Calculated properties

rev-vdW-DF2 gives NbWSe2Te2 in P-6m2 (-1% uniaxial deformation along [11-20]) a calculated band gap E_g of 0.0 eV. HSE06 gives 4H-zinc sulphide a calculated band gap E_g of 3.2 eV. Experiment gives ZnS (P63mc) a band gap of 3.85 eV (4H). LDA predicts that laurionite (HPbOCl) (under +2.25% shear between [001] and [010]) has a calculated band gap E_g of 3.1 eV. LDA gives a two-dimensional crystal of VSn2PtS8 (in-plane ε_xx = ε_yy = +1.6%) a calculated band gap E_g of 0.0 eV. LAK predicts that ordered AlP0.5As0.5 in Cm (ε = +1% along [100], all other strain components zero) has a calculated band gap E_g of 2.2 eV. rev-vdW-DF2 gives η-Hf3N2 in R-3m (-2% biaxial strain parallel to (0001)) a calculated band gap E_g of 0.0 eV. HSE06@PBE predicts that ordered Sn0.5Si0.5O2 in Pc (ε = +3% along [010], all other strain components zero) has a calculated band gap E_g of 4.9 eV. revTPSS predicts that CuPt-ordered InAs0.5Sb0.5 has a calculated band gap E_g of 0.0 eV. In the lab, InAs0.5Sb0.5 (alloy, zinc blende, F-43m) shows a band gap of 0.11 eV (film, 5 K, magneto-infrared transmission). PBE predicts that Ba2LaFe3O9 in P-3m1 has a calculated band gap E_g of 0.0 eV. HSE06@PBE predicts that MgCd3Zn2S6 in P3m1 has a calculated band gap E_g of 2.4 eV. PBE gives ordered Hf0.25Zr0.75O2 in P-4m2 ((001) biaxial strain, ε_∥ = -4.5%, ε_⊥ = 0) a calculated band gap E_g of 4.3 eV. revPBE gives PbCaTi2O6 in R3m a calculated band gap E_g of 2.6 eV. PBEsol predicts that MgZn2Se3 in Immm has a calculated band gap E_g of 0.0 eV. LDA gives PbFCl-type CaFCl a calculated band gap E_g of 5.4 eV. revPBE gives NbFeB in P-62m a calculated band gap E_g of 0.0 eV. PBE0 predicts that InAlN2 in P3m1 (+1.5% uniaxial strain along [0001]) has a calculated band gap E_g of 2.6 eV. As measured, Al0.5In0.5N (alloy, wurtzite, P63mc) has an optical gap of 2.56 eV (film, sputtered on sapphire, degenerate n-type 10^20-10^21 cm-3, Burstein-Moss shifted). PBEsol gives Ga3AlIn2N6 in P31m (+1.5% uniaxial deformation along [1-100]) a calculated band gap E_g of 1.2 eV. optB88-vdW predicts that ordered Ta0.5Nb0.5P in Pc (+3% biaxial strain parallel to (001)) has a calculated band gap E_g of 0.0 eV. PBE+D3 predicts that CdZn5O6 in P3m1 has a calculated band gap E_g of 0.3 eV. HSE06@PBE gives brownmillerite Sr2In2O5 (+1.6% uniaxial deformation along [100]) a calculated band gap E_g of 2.2 eV. HSE06@PBE gives ordered Ge0.5Si0.5O2 in C2 (at a pressure of 12 GPa) a calculated band gap E_g of 6.1 eV. PBEsol gives MnSbO3 in R3m (-2% biaxial strain parallel to (0001)) a calculated band gap E_g of 0.0 eV. PBE predicts that InBPSb in R3m has a calculated band gap E_g of 0.0 eV. rev-vdW-DF2 gives Ge2As2Te5 in P-3m1 (+1.6% biaxial strain parallel to (0001)) a calculated band gap E_g of 0.2 eV. r2SCAN gives In2Ga2AlSb5 in Imm2 (-1.5% biaxial strain in the (001) plane) a calculated band gap E_g of 0.2 eV. rev-vdW-DF2 predicts that HfSSe in P3m1 has a calculated band gap E_g of 0.7 eV. LDA gives MgZn2S3 in P3m1 a calculated band gap E_g of 2.1 eV. HSE06@PBE gives InGaAlP3 in P3m1 ((10-10) biaxial strain, ε_∥ = +2%, ε_⊥ = 0) a calculated band gap E_g of 1.8 eV. HSE06 gives anatase-type tin dioxide a calculated band gap E_g of 3.3 eV. In the lab, SnO2 (rutile, P42/mnm) shows a band gap of 3.8 eV (powder, UV-vis-NIR diffuse reflectance). r²SCAN+D3(BJ) predicts that CuGaBr4 in P2/m has a calculated band gap E_g of 0.5 eV. GW (G0W0@PBE) predicts that NaKO in F-43m has a calculated band gap E_g of 3.1 eV. LAK gives VWCN in R3m (ε = +2% along [0001], all other strain components zero) a calculated band gap E_g of 0.0 eV.